DFT results

| crystal | space group | system | method | remark | result | experiment |
|---|---|---|---|---|---|---|
| ZrWN2 | P3, no. 143 | V(N) (q = 0) defect, 36-atom cell, from the pure elements | PBEsol | - | E_form 2.45 eV | - |
| (11-20) BaAl2P2 surface | P63/mmc, no. 194 | 7.9 Å film | MACE-MPA-0 (machine-learned potential) | - | E_surf 0.59 J/m2 | - |
| ScCu2GaO4 | P-3m1, no. 164 | Zn(Ga) defect, 1 in 4 | PBEsol | - | substitution energy E_sub 1.66 eV | - |
| 1H-CaAlSi | P-6m2, no. 187 | Ge(Si) defect, 1 in 8 | PBEsol | doubtful: it includes the strain energy of another functional's geometry | substitution energy E_sub -0.17 eV | - |
| (10-10) ordered Al0.5Ga0.5N surface | R-3m, no. 166 | 3.4 Å film | PBE | - | EA 4.89 eV | - |
| Zn4SSeTe2 | Cm | - | PBE | - | wavenumber of the lowest-lying optical phonon at the Brillouin zone centre (negative if imaginary) 46.53 cm^-1 | - |
| wolframite-type ScNbO4 | P2/c | - | HSE06 | - | computed band gap Eg 5.13 eV | band gap 4.8 eV (monoclinic wolframite-type, powder, UV-vis diffuse reflectance) |
| SiP | - | As(P) defect (site 2 of 3) in a sheet, 1 in 18 | PBE0@PBE | doubtful | VBM depth below vacuum 6.54 eV | - |
| rhombohedral Bi2Se3 | - | two-dimensional structure, 1 layer | PBE+D3(BJ) | - | cleaving energy 0.41 J/m2 | - |
| (110) face-centered cubic Au surface | - | 13.0 Å film | PBEsol | - | E_surf 1.24 J/m2 | Au (Fm-3m): mean surface energy 1.39 J/m² (polycrystal) |
| LiBC5 | Amm2 | (010) surface, 11.5 Å film | PBE | - | VBM depth below vacuum 5.22 eV | - |
| (010) Li2MnO2F surface | Cc, no. 9 | 4.4 Å film | MS2 | - | EA 3.57 eV | - |